DFT results

- Nb10 Pb7 in P-31m, trigonal: GGA-PBEsol cell volume per atom 20.6 Å^3/atom
- Al1 Mo1 Nb2 in Fm-3m, cubic: r²SCAN cell volume per atom 16.8 Å^3/atom
- elemental phosphorus in R-3m, rhombohedral, started as R-3m: rev-vdW-DF2 cell volume per atom 18.1 Å^3/atom [observed: P (Cmce): volume 19.03 Å³/atom (293 K, diffraction)]
- Ni6 Pd3 Pt1 in Pm, monoclinic, Pm order with 18% unlike pairs: r²SCAN cell volume per atom 12.6 Å^3/atom
- Au1 Cu1 Sn8 in C222, orthorhombic: GGA-PBEsol cell volume per atom 24.0 Å^3/atom
- Co3 Ni1 Si8 in Cmmm, orthorhombic, -2.4% biaxial strain in the (001) plane: GGA-PBEsol cell volume per atom 12.2 Å^3/atom
- Br6 C2 Zn1 in P2_1/c, monoclinic, at 2 GPa: HSE06+D3 cell volume per atom 26.3 Å^3/atom
- D022 VPt3 in I4/mmm, tetragonal, -0.75% biaxial strain in the (100) plane: GGA-PBEsol cell volume per atom 14.3 Å^3/atom [observed: unstrained VPt3 (I4/mmm): volume 14.36 Å³/atom (diffraction)]
- Ge4 Ni3 Sr2 Zn1 in P-4m2, tetragonal: HSE cell volume per atom 17.8 Å^3/atom
- wurtzite-stannite Cu2HgGeS4: HSE cell volume per atom 20.2 Å^3/atom [observed: Cu2HgGeS4 (I-42m): volume 19.84 Å³/atom (diffraction)]
- Sr4 Zn1 in I4/mmm, tetragonal, +1.2% biaxial strain in the (100) plane: GGA-PBEsol cell volume per atom 42.7 Å^3/atom
- CsLuCdSe3 in Cmcm: optB88-vdW cell volume per atom 31.1 Å^3/atom